Calculations on BaAgCuGeS4 in No. 82 with r²SCAN+rVV10 yield a density of 4.79 g/cm³, an E_compound − E_competing phases of 21 meV/atom and a cohesion energy of 4.18 eV per atom.
Calculations on the (10-11) surface plane of LaP in No. 194 with DFT (r2SCAN) yield an E_surf of 0.9 J/m2.
With r²SCAN+rVV10, we obtain for TaHSe2 in R3m a density of 8.31 g/cm³, an E_compound − E_competing phases of -153 meV/atom and a cohesion energy of 4.88 eV per atom.
Calculations on Cu2GeTe3 in No. 9 with r²SCAN+rVV10 yield a volume of 26 Å^3/atom.
With DFT (r2SCAN), we obtain for the (001) surface plane of Mg4InGa7Te16 in No. 81 an E_surf of 0.5 J/m2.
Calculations on Th3Au4Sn4 in No. 121 with hybrid DFT (HSE06) yield a computed band gap E_g of 0.3 eV.
With a learned potential, on slabs that it relaxed and DFT didn't, we obtain for Ta3InC2S2 in No. 166 a ⟨γ⟩_Wulff (MLIP-relaxed slabs, not DFT-relaxed) of 1.03 J/m2, an area fraction of the dominant facet family in the Wulff shape (MLIP-relaxed slabs, no DFT relaxation) of 55 %, a Wulff shape flatness (MLIP-relaxed slabs, no DFT relaxation) of 3.03, a Wulff shape elongation (MLIP-relaxed slabs, no DFT relaxation) of 1 and an ECS sphericity from MLFF-relaxed slabs without DFT relaxation of 0.74.
With DFT (r2SCAN), we obtain for the (100) surface plane of Bi3Mo4O16 in No. 9 a molecular H2 adsorption energy (DFT, r2SCAN) of -0.08 eV.
Calculations on TiVB3 in No. 51 with DFT (r2SCAN) yield a net magnetic moment μ of 0.0 μB per atom.
With the study of adsorption in BEEF-vdW (on RPBE's structures), we obtain for the (001) surface plane of Sc10Zr5Ru10Ag9Ga in No. 79 (slab: large) a BEEF-vdW ensemble uncertainty in the H adsorption energy of 0.10 eV, a BEEF-vdW ensemble standard deviation of the CO adsorption energy of 0.17 eV and a Bayesian error estimate (BEEF-vdW) for the difference in hydrogen and CO adsorption energies of 0.09 eV.
With hybrid DFT (HSE06), we obtain for BeSi4O9 in No. 37 a computed band gap E_g of 7.6 eV.
Calculations on Ti5Fe2Ru8Sn2Si3 in No. 139 with hybrid DFT (HSE06) yield a computed band gap E_g of 0.0 eV.
With r²SCAN+rVV10, we obtain for La2NiCl4 in I4/m (no spin) a heat of formation of -2.0 eV per atom.
With DFT (r2SCAN), we obtain for dhcp Au a shear modulus μ of 18 GPa and a modulus of elasticity in tension of 52 GPa. In the lab, Au (Fm-3m) shows a shear modulus of 27 GPa. In the lab, Au (fcc, Fm-3m) shows a Young's modulus of 82.7 GPa.
Calculations on Mg5TeSe3S in No. 160 with HSE06+D3 yield a computed band gap E_g of 1.1 eV.
With DFT (r2SCAN), we obtain for Tl4TiO4 in No. 82 an incompressibility of 26 GPa.